Computed values

| formula | symmetry | case | functional | result | lab value |
|---|---|---|---|---|---|
| sodium magnesium tin telluride (Na2MgSnTe4) | I-42m, tetragonal | element: Na | PBEsol, harmonic | lowest zone-centre optic phonon wavenumber calculated with PBEsol (negative when imaginary) 47 cm-1; highest Γ-point phonon frequency without LO-TO splitting (PBEsol) 249 cm-1; PBEsol-calculated frequency of the lowest-lying cell-doubling phonon (negative for an unstable mode) 27 cm-1; PBEsol frequency of the most unstable phonon mode (negative, or 0 if no mode is unstable) 0 cm-1; ω_max (PBEsol phonons) 264 cm-1; PBEsol mean phonon frequency ⟨ω⟩ 105 cm-1 | - |
| B2N | I-4m2, tetragonal | - | PBEsol, harmonic | lowest zone-centre optic phonon wavenumber calculated with PBEsol (negative when imaginary) 602 cm-1; highest Γ-point phonon frequency without LO-TO splitting (PBEsol) 1133 cm-1; PBEsol-calculated frequency of the lowest-lying cell-doubling phonon (negative for an unstable mode) -238 cm-1; PBEsol frequency of the most unstable phonon mode (negative, or 0 if no mode is unstable) -260 cm-1; ω_max (PBEsol phonons) 1133 cm-1 | - |
| TcO3 | Pm-3m | at: M | PBEsol, harmonic | lowest zone-centre optic phonon wavenumber calculated with PBEsol (negative when imaginary) 314 cm-1; highest Γ-point phonon frequency without LO-TO splitting (PBEsol) 654 cm-1; PBEsol-calculated frequency of the lowest-lying cell-doubling phonon (negative for an unstable mode) -26 cm-1; PBEsol frequency of the most unstable phonon mode (negative, or 0 if no mode is unstable) -26 cm-1; ω_max (PBEsol phonons) 951 cm-1; octahedral tilt mode frequency (PBEsol, negative if imaginary) 65 cm-1 | - |
| barium tantalum oxide (BaTa2O6) | P-31m, trigonal | - | PBEsol, harmonic | lowest zone-centre optic phonon wavenumber calculated with PBEsol (negative when imaginary) 22 cm-1; highest Γ-point phonon frequency without LO-TO splitting (PBEsol) 758 cm-1; PBEsol-calculated frequency of the lowest-lying cell-doubling phonon (negative for an unstable mode) 21 cm-1; PBEsol frequency of the most unstable phonon mode (negative, or 0 if no mode is unstable) 0 cm-1; ω_max (PBEsol phonons) 761 cm-1; PBEsol mean phonon frequency ⟨ω⟩ 342 cm-1 | - |
| rhombohedral BaTiO3 | - | - | PBEsol, harmonic | lowest zone-centre optic phonon wavenumber calculated with PBEsol (negative when imaginary) 164 cm-1; highest Γ-point phonon frequency without LO-TO splitting (PBEsol) 517 cm-1; PBEsol-calculated frequency of the lowest-lying cell-doubling phonon (negative for an unstable mode) 101 cm-1; PBEsol frequency of the most unstable phonon mode (negative, or 0 if no mode is unstable) 0 cm-1; ω_max (PBEsol phonons) 769 cm-1; PBEsol mean phonon frequency ⟨ω⟩ 312 cm-1 | highest zone-centre phonon = 522 cm⁻¹ (single crystal, Raman scattering) |
| Ba-In compound BaIn4 | I4/mmm, tetragonal | element: Ba | PBEsol, harmonic | lowest zone-centre optic phonon wavenumber calculated with PBEsol (negative when imaginary) 16 cm-1; highest Γ-point phonon frequency without LO-TO splitting (PBEsol) 169 cm-1; PBEsol-calculated frequency of the lowest-lying cell-doubling phonon (negative for an unstable mode) 24 cm-1; PBEsol frequency of the most unstable phonon mode (negative, or 0 if no mode is unstable) 0 cm-1; ω_max (PBEsol phonons) 177 cm-1; PBEsol mean phonon frequency ⟨ω⟩ 88 cm-1 | - |
| lanthanum rhodium silicide (LaRh6Si4) | P-6m2, hexagonal | - | PBEsol, harmonic | lowest zone-centre optic phonon wavenumber calculated with PBEsol (negative when imaginary) 110 cm-1; highest Γ-point phonon frequency without LO-TO splitting (PBEsol) 394 cm-1; PBEsol-calculated frequency of the lowest-lying cell-doubling phonon (negative for an unstable mode) 75 cm-1; PBEsol frequency of the most unstable phonon mode (negative, or 0 if no mode is unstable) 0 cm-1; ω_max (PBEsol phonons) 394 cm-1; PBEsol mean phonon frequency ⟨ω⟩ 222 cm-1 | - |
| KNa2B3O6 | C2/c, monoclinic | - | PBEsol, harmonic | lowest zone-centre optic phonon wavenumber calculated with PBEsol (negative when imaginary) 69 cm-1; highest Γ-point phonon frequency without LO-TO splitting (PBEsol) 1532 cm-1; PBEsol-calculated frequency of the lowest-lying cell-doubling phonon (negative for an unstable mode) -17 cm-1; ω_max (PBEsol phonons) 1538 cm-1 | - |
| calcium zirconium nitride (CaZrN2) | R-3m, rhombohedral | - | PBEsol, harmonic | lowest zone-centre optic phonon wavenumber calculated with PBEsol (negative when imaginary) 146 cm-1; highest Γ-point phonon frequency without LO-TO splitting (PBEsol) 603 cm-1; PBEsol-calculated frequency of the lowest-lying cell-doubling phonon (negative for an unstable mode) 89 cm-1; PBEsol frequency of the most unstable phonon mode (negative, or 0 if no mode is unstable) 0 cm-1; ω_max (PBEsol phonons) 615 cm-1; PBEsol mean phonon frequency ⟨ω⟩ 333 cm-1 | - |
| ε-ZrH2 | - | - | PBEsol, harmonic | lowest zone-centre optic phonon wavenumber calculated with PBEsol (negative when imaginary) 1067 cm-1; highest Γ-point phonon frequency without LO-TO splitting (PBEsol) 1301 cm-1; PBEsol-calculated frequency of the lowest-lying cell-doubling phonon (negative for an unstable mode) 116 cm-1; PBEsol frequency of the most unstable phonon mode (negative, or 0 if no mode is unstable) 0 cm-1; ω_max (PBEsol phonons) 1322 cm-1; PBEsol mean phonon frequency ⟨ω⟩ 849 cm-1 | - |
| Li2ZnSi | F-43m | element: Zn | PBEsol, harmonic | lowest zone-centre optic phonon wavenumber calculated with PBEsol (negative when imaginary) 225 cm-1; highest Γ-point phonon frequency without LO-TO splitting (PBEsol) 406 cm-1; PBEsol-calculated frequency of the lowest-lying cell-doubling phonon (negative for an unstable mode) 81 cm-1; PBEsol frequency of the most unstable phonon mode (negative, or 0 if no mode is unstable) 0 cm-1; ω_max (PBEsol phonons) 456 cm-1; PBEsol mean phonon frequency ⟨ω⟩ 264 cm-1 | - |
| LuTcB4 | Cmmm | - | PBEsol, harmonic | lowest zone-centre optic phonon wavenumber calculated with PBEsol (negative when imaginary) 124 cm-1; highest Γ-point phonon frequency without LO-TO splitting (PBEsol) 940 cm-1; PBEsol-calculated frequency of the lowest-lying cell-doubling phonon (negative for an unstable mode) 106 cm-1; PBEsol frequency of the most unstable phonon mode (negative, or 0 if no mode is unstable) 0 cm-1; ω_max (PBEsol phonons) 978 cm-1; PBEsol mean phonon frequency ⟨ω⟩ 472 cm-1 | - |
| rock-salt NbC | Fm-3m, cubic | element: Nb | PBEsol, harmonic | lowest zone-centre optic phonon wavenumber calculated with PBEsol (negative when imaginary) 542 cm-1; highest Γ-point phonon frequency without LO-TO splitting (PBEsol) 542 cm-1; PBEsol-calculated frequency of the lowest-lying cell-doubling phonon (negative for an unstable mode) 115 cm-1; PBEsol frequency of the most unstable phonon mode (negative, or 0 if no mode is unstable) 0 cm-1; ω_max (PBEsol phonons) 658 cm-1; PBEsol mean phonon frequency ⟨ω⟩ 388 cm-1 | zone-centre TO phonon = 17 THz (zone-centre optical mode, TO and LO not distinguished) |
| copper nickel chromium oxide (CuNiCr2O6) | R3, rhombohedral | - | PBEsol, harmonic | lowest zone-centre optic phonon wavenumber calculated with PBEsol (negative when imaginary) 150 cm-1; highest Γ-point phonon frequency without LO-TO splitting (PBEsol) 613 cm-1; PBEsol-calculated frequency of the lowest-lying cell-doubling phonon (negative for an unstable mode) 98 cm-1; PBEsol frequency of the most unstable phonon mode (negative, or 0 if no mode is unstable) 0 cm-1; ω_max (PBEsol phonons) 631 cm-1; PBEsol mean phonon frequency ⟨ω⟩ 350 cm-1 | - |
| lithium nickel hydride (Li2NiH5) | P4/mmm, tetragonal | - | PBEsol, harmonic | lowest zone-centre optic phonon wavenumber calculated with PBEsol (negative when imaginary) 171 cm-1; highest Γ-point phonon frequency without LO-TO splitting (PBEsol) 1925 cm-1; PBEsol-calculated frequency of the lowest-lying cell-doubling phonon (negative for an unstable mode) -24 cm-1; PBEsol frequency of the most unstable phonon mode (negative, or 0 if no mode is unstable) -24 cm-1; ω_max (PBEsol phonons) 1960 cm-1 | - |
| tantalum nickel hydride (Ta2NiH) | I4/mcm, tetragonal | element: H | PBEsol, harmonic | lowest zone-centre optic phonon wavenumber calculated with PBEsol (negative when imaginary) 78 cm-1; highest Γ-point phonon frequency without LO-TO splitting (PBEsol) 1337 cm-1; PBEsol-calculated frequency of the lowest-lying cell-doubling phonon (negative for an unstable mode) 48 cm-1; PBEsol frequency of the most unstable phonon mode (negative, or 0 if no mode is unstable) 0 cm-1; ω_max (PBEsol phonons) 1337 cm-1; PBEsol mean phonon frequency ⟨ω⟩ 437 cm-1 | - |
| tantalum molybdenum hydride (Ta2MoH2) | Imm2, orthorhombic | element: H | PBEsol, harmonic | lowest zone-centre optic phonon wavenumber calculated with PBEsol (negative when imaginary) 116 cm-1; highest Γ-point phonon frequency without LO-TO splitting (PBEsol) 1548 cm-1; PBEsol-calculated frequency of the lowest-lying cell-doubling phonon (negative for an unstable mode) 74 cm-1; PBEsol frequency of the most unstable phonon mode (negative, or 0 if no mode is unstable) 0 cm-1; ω_max (PBEsol phonons) 1551 cm-1; PBEsol mean phonon frequency ⟨ω⟩ 616 cm-1 | - |
| Ti2AuBe2 | P4/mbm | element: Au | PBEsol, harmonic | lowest zone-centre optic phonon wavenumber calculated with PBEsol (negative when imaginary) 83 cm-1; highest Γ-point phonon frequency without LO-TO splitting (PBEsol) 609 cm-1; PBEsol-calculated frequency of the lowest-lying cell-doubling phonon (negative for an unstable mode) -46 cm-1; PBEsol frequency of the most unstable phonon mode (negative, or 0 if no mode is unstable) -46 cm-1; ω_max (PBEsol phonons) 609 cm-1 | - |
| lanthanum yttrium platinum silicide (LaYPt2Si2) | P-6m2, hexagonal | - | PBEsol, harmonic | lowest zone-centre optic phonon wavenumber calculated with PBEsol (negative when imaginary) 80 cm-1; highest Γ-point phonon frequency without LO-TO splitting (PBEsol) 315 cm-1; PBEsol-calculated frequency of the lowest-lying cell-doubling phonon (negative for an unstable mode) -30 cm-1; PBEsol frequency of the most unstable phonon mode (negative, or 0 if no mode is unstable) -30 cm-1; ω_max (PBEsol phonons) 330 cm-1 | - |
| LiIrSb | P4/nmm | element: Sb | PBEsol, harmonic | lowest zone-centre optic phonon wavenumber calculated with PBEsol (negative when imaginary) 87 cm-1; highest Γ-point phonon frequency without LO-TO splitting (PBEsol) 348 cm-1; PBEsol-calculated frequency of the lowest-lying cell-doubling phonon (negative for an unstable mode) 13 cm-1; PBEsol frequency of the most unstable phonon mode (negative, or 0 if no mode is unstable) 0 cm-1; ω_max (PBEsol phonons) 348 cm-1; PBEsol mean phonon frequency ⟨ω⟩ 197 cm-1 | - |
| Rh-Pt-Sn compound RhPtSn | Pnma, orthorhombic | element: Sn | PBEsol, harmonic | lowest zone-centre optic phonon wavenumber calculated with PBEsol (negative when imaginary) 51 cm-1; highest Γ-point phonon frequency without LO-TO splitting (PBEsol) 208 cm-1; PBEsol-calculated frequency of the lowest-lying cell-doubling phonon (negative for an unstable mode) 30 cm-1; PBEsol frequency of the most unstable phonon mode (negative, or 0 if no mode is unstable) 0 cm-1; ω_max (PBEsol phonons) 217 cm-1; PBEsol mean phonon frequency ⟨ω⟩ 129 cm-1 | - |
| yttrium aluminum germanide (YAlGe) | Cmcm, orthorhombic | element: Ge | PBEsol, harmonic | lowest zone-centre optic phonon wavenumber calculated with PBEsol (negative when imaginary) 96 cm-1; highest Γ-point phonon frequency without LO-TO splitting (PBEsol) 313 cm-1; PBEsol-calculated frequency of the lowest-lying cell-doubling phonon (negative for an unstable mode) 76 cm-1; PBEsol frequency of the most unstable phonon mode (negative, or 0 if no mode is unstable) 0 cm-1; ω_max (PBEsol phonons) 314 cm-1; PBEsol mean phonon frequency ⟨ω⟩ 178 cm-1 | - |
| RbLa2CuTeS3 | Cmcm, orthorhombic | element: Rb | PBEsol, harmonic | lowest zone-centre optic phonon wavenumber calculated with PBEsol (negative when imaginary) 36 cm-1; highest Γ-point phonon frequency without LO-TO splitting (PBEsol) 327 cm-1; PBEsol-calculated frequency of the lowest-lying cell-doubling phonon (negative for an unstable mode) 22 cm-1; PBEsol frequency of the most unstable phonon mode (negative, or 0 if no mode is unstable) 0 cm-1; ω_max (PBEsol phonons) 334 cm-1; PBEsol mean phonon frequency ⟨ω⟩ 141 cm-1 | - |
| Sc4Au3In | Im-3m | - | PBEsol, harmonic | lowest zone-centre optic phonon wavenumber calculated with PBEsol (negative when imaginary) -37 cm-1; highest Γ-point phonon frequency without LO-TO splitting (PBEsol) 265 cm-1; PBEsol-calculated frequency of the lowest-lying cell-doubling phonon (negative for an unstable mode) -9 cm-1; PBEsol frequency of the most unstable phonon mode (negative, or 0 if no mode is unstable) -37 cm-1; ω_max (PBEsol phonons) 265 cm-1 | - |
| lithium germanide (LiGe) | P4/mmm, tetragonal | - | PBEsol, harmonic | lowest zone-centre optic phonon wavenumber calculated with PBEsol (negative when imaginary) 243 cm-1; highest Γ-point phonon frequency without LO-TO splitting (PBEsol) 362 cm-1; PBEsol-calculated frequency of the lowest-lying cell-doubling phonon (negative for an unstable mode) 75 cm-1; PBEsol frequency of the most unstable phonon mode (negative, or 0 if no mode is unstable) 0 cm-1; ω_max (PBEsol phonons) 397 cm-1; PBEsol mean phonon frequency ⟨ω⟩ 214 cm-1 | - |
| cesium iodide (CsI3) | R-3m, rhombohedral | element: Cs | PBEsol, harmonic | lowest zone-centre optic phonon wavenumber calculated with PBEsol (negative when imaginary) 34 cm-1; highest Γ-point phonon frequency without LO-TO splitting (PBEsol) 138 cm-1; PBEsol-calculated frequency of the lowest-lying cell-doubling phonon (negative for an unstable mode) 5 cm-1; PBEsol frequency of the most unstable phonon mode (negative, or 0 if no mode is unstable) 0 cm-1; ω_max (PBEsol phonons) 172 cm-1; PBEsol mean phonon frequency ⟨ω⟩ 58 cm-1 | CsI3 (Pnma): highest zone-centre phonon = 149 cm⁻¹ (far-IR spectroscopy) |
| strontium palladium carbide (Sr2PdC3) | P3m1, trigonal | - | PBEsol, harmonic | lowest zone-centre optic phonon wavenumber calculated with PBEsol (negative when imaginary) 32 cm-1; highest Γ-point phonon frequency without LO-TO splitting (PBEsol) 1497 cm-1; PBEsol-calculated frequency of the lowest-lying cell-doubling phonon (negative for an unstable mode) 12 cm-1; PBEsol frequency of the most unstable phonon mode (negative, or 0 if no mode is unstable) 0 cm-1; ω_max (PBEsol phonons) 1497 cm-1; PBEsol mean phonon frequency ⟨ω⟩ 477 cm-1 | - |
| Ba-Y-Mg compound Ba2Y5Mg6 | I4/mmm, tetragonal | element: Ba | PBEsol, harmonic | lowest zone-centre optic phonon wavenumber calculated with PBEsol (negative when imaginary) 27 cm-1; highest Γ-point phonon frequency without LO-TO splitting (PBEsol) 224 cm-1; PBEsol-calculated frequency of the lowest-lying cell-doubling phonon (negative for an unstable mode) 12 cm-1; PBEsol frequency of the most unstable phonon mode (negative, or 0 if no mode is unstable) 0 cm-1; ω_max (PBEsol phonons) 224 cm-1; PBEsol mean phonon frequency ⟨ω⟩ 133 cm-1 | - |
| zirconium molybdenum carbide (ZrMoC2) | R-3m, rhombohedral | - | PBEsol, harmonic | lowest zone-centre optic phonon wavenumber calculated with PBEsol (negative when imaginary) 135 cm-1; highest Γ-point phonon frequency without LO-TO splitting (PBEsol) 675 cm-1; PBEsol-calculated frequency of the lowest-lying cell-doubling phonon (negative for an unstable mode) -90 cm-1; PBEsol frequency of the most unstable phonon mode (negative, or 0 if no mode is unstable) -90 cm-1; ω_max (PBEsol phonons) 675 cm-1 | - |
| Li4(O2)F3 | R-3m | - | PBEsol, harmonic | lowest zone-centre optic phonon wavenumber calculated with PBEsol (negative when imaginary) 116 cm-1; highest Γ-point phonon frequency without LO-TO splitting (PBEsol) 1291 cm-1; PBEsol-calculated frequency of the lowest-lying cell-doubling phonon (negative for an unstable mode) 63 cm-1; PBEsol frequency of the most unstable phonon mode (negative, or 0 if no mode is unstable) 0 cm-1; ω_max (PBEsol phonons) 1291 cm-1; PBEsol mean phonon frequency ⟨ω⟩ 335 cm-1 | - |
| potassium sodium chloride (K3NaCl4) | Pm-3m, cubic | element: Na | PBEsol, harmonic | lowest zone-centre optic phonon wavenumber calculated with PBEsol (negative when imaginary) 13 cm-1; highest Γ-point phonon frequency without LO-TO splitting (PBEsol) 171 cm-1; PBEsol-calculated frequency of the lowest-lying cell-doubling phonon (negative for an unstable mode) -28 cm-1; PBEsol frequency of the most unstable phonon mode (negative, or 0 if no mode is unstable) -28 cm-1; ω_max (PBEsol phonons) 219 cm-1 | - |
| Zr3AsSe3 | P6_3/m, hexagonal | - | PBEsol, harmonic | lowest zone-centre optic phonon wavenumber calculated with PBEsol (negative when imaginary) 74 cm-1; highest Γ-point phonon frequency without LO-TO splitting (PBEsol) 263 cm-1; PBEsol-calculated frequency of the lowest-lying cell-doubling phonon (negative for an unstable mode) 28 cm-1; PBEsol frequency of the most unstable phonon mode (negative, or 0 if no mode is unstable) 0 cm-1; ω_max (PBEsol phonons) 270 cm-1; PBEsol mean phonon frequency ⟨ω⟩ 164 cm-1 | - |